Simulation summary

compound	space group	system	experiment	theory	remark	electron affinity (EA) [eV]
cadmium mercury zinc sulfide (Cd₂HgZn₂S₅)	R3m	(11-20) surface plane, 6.0 Å film	-	HSE03	-	3.85
gallium aluminum phosphide (GaAl₄P₅)	I-4	(100) surface plane, 8.7 Å film	-	r2SCAN	-	4.85
(001)-oriented scheelite-type LuVO₄ surface	-	8.2 Å film	-	r2SCAN	-	4.85
cadmium mercury sulfide (Cd₄HgS₅)	I-4m2	(100) surface plane, 4.2 Å film	-	LAK	-	4.02
calcium cadmium oxide (Ca₃CdO₄)	P4/mmm	(110) surface plane, 4.8 Å film	-	r2SCAN	-	1.87
Bi2Te2S	R3m	sheet, 1 layer	-	r2SCAN	doubtful	3.98
magnesium phosphide (Mg₃P₂)	P-3m1	(11-20) surface plane, 6.2 Å film	-	PBE0@PBE	-	3.40
(100)-oriented HgZn₄Se₄Te surface	Imm2	4.2 Å film	-	PBE	-	3.80
calcium fluoride (CaF₂)	-	(010) thin film, about 8 Å thick	-	LDA	-	2.84
NbN	I41md	(110) surface, 5.1 Å film	-	BLYP	-	2.21
W2SSe3	C2/m	sheet, 1 layer	-	r²SCAN+D3(BJ)	doubtful	3.54
cerium silver zinc arsenide (CeAgZnAs₂)	P3m1	(11-20) surface plane, 6.5 Å film	-	PBE	-	3.56
(10-10)-oriented α-Li₃N surface	-	18.8 Å film	-	PBEsol	doubtful: the cell may not be fully relaxed	1.85
CdGeI₄	Pm	ultrathin sheet, 2 layers	-	LDA	-	3.93
aluminum antimonide (AlSb)	F-43m	(110) surface plane, 10.9 Å film	electron affinity 3.6 eV ((110) face, photoelectric threshold minus the band gap)	HSE06	doubtful: the step to a band edge, which was taken from another method's bands, may not hold here	4.18
(001)-oriented rutile SnO₂ surface	P4₂/mnm	8.0 Å film	SnO2 (P42/mnm): electron affinity 4.5 eV	PBE0@PBE	-	5.28
lithium gold copper antimonide (Li₄AuCuSb₂)	R3m	(11-20) surface plane, 11.3 Å film	-	HSE06+D3(BJ)	-	3.21
(0001)-oriented lonsdaleite Ge surface	-	9.9 Å film, hydrogen-capped	-	vdW-DF-cx	-	4.14
(11-20)-oriented CuPt-ordered Ga₂PAs surface	-	4.0 Å film	-	PBEsol+D3	-	3.71
(100)-oriented B₃NP₂ surface	Imm2	6.0 Å film	-	vdW-DF-cx	-	4.68
Bi2Te2Se	R-3m	sheet, 3 layers	-	r²SCAN+D3(BJ)	-	4.57
indium selenide (InSe)	R3m	ultrathin sheet, 2 layers	InSe (layered, R3m): electron affinity 4.45 eV (few layers)	rev-vdW-DF2	-	4.78
manganese rhenium sulfide (MnReS₄)	P-1	ultrathin sheet, 2 layers	-	LDA	doubtful	4.92
(110)-oriented CsCl-type CsBr surface	-	6.0 Å film	-	HSE06@PBE	-	1.08